1. AlGa2N3 (Imm2): PBE0@PBE calculated smallest direct gap 4.424 eV; vs experiment: AlGa2N3 (alloy, P63mc): band gap 4.09 eV (film, photoluminescence peak)
2. Pb<sub>3</sub>HfNb<sub>2</sub>O<sub>9</sub> (Cmmm), +0.5% biaxial strain in the (001) plane: r²SCAN longest distance from Nb to its first shell of neighbours 2.058 Å, strain normal to the (001) plane -0.323 %
3. SrNi<sub>2</sub>O<sub>3</sub> (Pmmn): PBE+U volume 14.1 Å³ per atom
4. Li2MgMn3O8 (R-3m), +1.2% uniaxial strain along [0001]: PET-OMat-S (machine-learned potential) volume 10.4 Å³ per atom
5. Mo<sub>3</sub>Mn<sub>20</sub>C<sub>6</sub> (Fm-3m): PBE largest spin moment on one atom 1.020 μB
6. ordered Zn<sub>0.5</sub>Hg<sub>0.5</sub>S<sub>0.5</sub>Te<sub>0.5</sub> (Pmm2), +4.5% shear strain between [100] and [001]: Stillinger-Weber (force field) lowest optical phonon at the zone centre (negative if imaginary) 83.33 cm⁻¹
7. PbSnI<sub>4</sub> (R-3m), +1.5% biaxial strain in the (0001) plane: rev-vdW-DF2 strain normal to the (0001) plane -1.406 %
8. Sr<sub>2</sub>TiVO<sub>6</sub> (P4/mmm): SCAN magnetic moment 0.10 μB per atom
9. FeSb (Cmcm), +1% biaxial strain in the (001) plane: PBE density of states within about 0.4 eV of the Fermi level 0.833 states/eV per atom, largest spin moment on one atom 1.603 μB
10. Fe<sub>3</sub>Sn (P6<sub>3</sub>/mmc), spins alternating (0001) planes: LDA magnetic moment 0.00 μB per atom; vs experiment: Fe3Sn (P63/mmc): net moment 1.7 μB/atom (at 2 K, by SQUID magnetometry, on a single crystal)
11. ordered HgS<sub>0.4</sub>Se<sub>0.4</sub>Te<sub>0.2</sub> (R3m): PBE+D3 (remark: doubtful: it includes the strain energy of another functional's geometry) formation energy -0.13 eV per atom
12. ordered In<sub>0.5</sub>Ga<sub>0.5</sub>P<sub>0.5</sub>As<sub>0.5</sub> (Pmm2): PET-MAD-S 1.6+D3(BJ) (machine-learned potential) (remark: without LO-TO splitting) highest zone-center phonon 325 cm⁻¹